{"formula": "In3Ga2P5", "sg": "I-4m2", "xc": "LAK", "hole mass (harmonic mean over directions) [m_e]": 0.242}
{"formula": "orthorhombic CsPbBr3", "sg": "Pnma", "case": "+1% uniaxial strain along [100]", "xc": "DFT-r2SCAN", "hole mass (harmonic mean over directions) [m_e]": 1.587, "energy relative to the unstrained cell [meV/atom]": 0.111, "uniaxial stress, positive in tension [GPa]": 0.117, "measured": "unstrained CsPbBr3 (Pnma): hole mass 0.24 m_e (single crystal, angle-resolved photoelectron spectroscopy)"}
{"formula": "Sr2HfPbO6", "sg": "Amm2", "xc": "DFT (LDA)", "hole mass (harmonic mean over directions) [m_e]": 1.023}
{"formula": "TiSnSi2O8", "sg": "Pmmm", "xc": "DFT-PBE", "hole mass (harmonic mean over directions) [m_e]": 1.650, "shear modulus (Hill average) [GPa]": 117.2, "Young's modulus (Hill average) [GPa]": 297.0, "highest zone-centre vibration of the computed cell [cm⁻¹]": 855.8, "energy relative to the Immm order [meV/atom]": 6.331}
{"formula": "Sn2CoTaO6", "sg": "Fm-3m", "xc": "WC", "hole mass (harmonic mean over directions) [m_e]": 1.107}
{"formula": "MgZn2Te3", "sg": "Imm2", "case": "+3% biaxial strain in the (001) plane, other dimensions held", "xc": "mBJ", "hole mass (harmonic mean over directions) [m_e]": 0.394}
{"formula": "orthorhombic Na2CrO4", "sg": "Cmcm", "xc": "DFT-PBE", "remark": "doubtful", "hole mass (harmonic mean over directions) [m_e]": 3.662}
{"formula": "LuTa3O9", "sg": "P21/m", "case": "-2.25% biaxial strain in the (100) plane, other dimensions held", "xc": "DFT-PBEsol", "remark": "doubtful", "hole mass (harmonic mean over directions) [m_e]": 1.794}
{"formula": "InGaN2", "sg": "P3m1", "case": "uniaxial strain ∥ [0001]: +0.5%", "xc": "revPBE", "hole mass (harmonic mean over directions) [m_e]": 0.170}
{"formula": "GaAl3N4", "sg": "Pm", "case": "uniaxial strain ∥ [100]: -1%", "xc": "PBE+D3(BJ)", "hole mass (harmonic mean over directions) [m_e]": 0.668}
{"formula": "K4ZrCO6", "sg": "Imm2", "xc": "DFT-r2SCAN", "hole mass (harmonic mean over directions) [m_e]": 3.734}
{"formula": "TiSiC2", "sg": "Cm", "case": "biaxial ε_∥ = -0.8%, (001) plane", "xc": "DFT-r2SCAN", "hole mass (harmonic mean over directions) [m_e]": 0.873}
{"formula": "YSiGeNbO8", "sg": "I-4m2", "xc": "DFT-r2SCAN", "hole mass (harmonic mean over directions) [m_e]": 2.986}
{"formula": "Al4S3Se3", "sg": "P2/m", "case": "uniaxial strain ∥ [100]: -1.5%", "xc": "PBEsol+D3(BJ)", "remark": "doubtful", "hole mass (harmonic mean over directions) [m_e]": 0.626}
{"formula": "K2TaNbO6", "sg": "P4mm", "case": "uniaxial strain ∥ [100]: +0.75%", "xc": "optB88-vdW", "hole mass (harmonic mean over directions) [m_e]": 1.512}
{"formula": "Cd3SeTe2", "sg": "Cm", "case": "uniaxial strain ∥ [001]: +0.5%", "xc": "DFT-PBEsol", "remark": "doubtful: the differences between the cells may be largely numerical noise or rounding", "hole mass (harmonic mean over directions) [m_e]": 0.123}
{"formula": "HfZr2O6", "sg": "P-3m1", "case": "at p = 8 GPa", "xc": "GLLB-SC", "hole mass (harmonic mean over directions) [m_e]": 0.659}
{"formula": "CsLaMoO5", "sg": "P4/nmm", "case": "at p = 9 GPa", "xc": "DFT-PBEsol", "remark": "doubtful", "hole mass (harmonic mean over directions) [m_e]": 2.501}
{"formula": "WGeO4", "sg": "Pnna", "case": "+1% biaxial strain in the (010) plane", "xc": "DFT-r2SCAN", "remark": "doubtful", "hole mass (harmonic mean over directions) [m_e]": 3.332}
{"formula": "orthorhombic dicalcium silicide", "case": "uniaxial strain ∥ [010]: -3%", "xc": "DFT-PBEsol", "hole mass (harmonic mean over directions) [m_e]": 0.456, "energy relative to the unstrained cell [meV/atom]": 4.392, "uniaxial stress, positive in tension [GPa]": -1.726}
{"formula": "GeSn2N4", "sg": "Pm", "case": "at 2 GPa", "xc": "DFT-PBE", "remark": "doubtful", "hole mass (harmonic mean over directions) [m_e]": 2.066}
{"formula": "Ba2TiSnO6", "sg": "P4/mmm", "xc": "LDA (VWN)", "remark": "doubtful", "hole mass (harmonic mean over directions) [m_e]": 1.127}
{"formula": "TaSbO5", "sg": "Amm2", "xc": "DFT-PBEsol", "hole mass (harmonic mean over directions) [m_e]": 1.937}
{"formula": "tetragonal lead titanate", "sg": "P4mm", "case": "uniaxial strain ∥ [110]: +1.6%", "xc": "DFT-PBE", "hole mass (harmonic mean over directions) [m_e]": 0.488}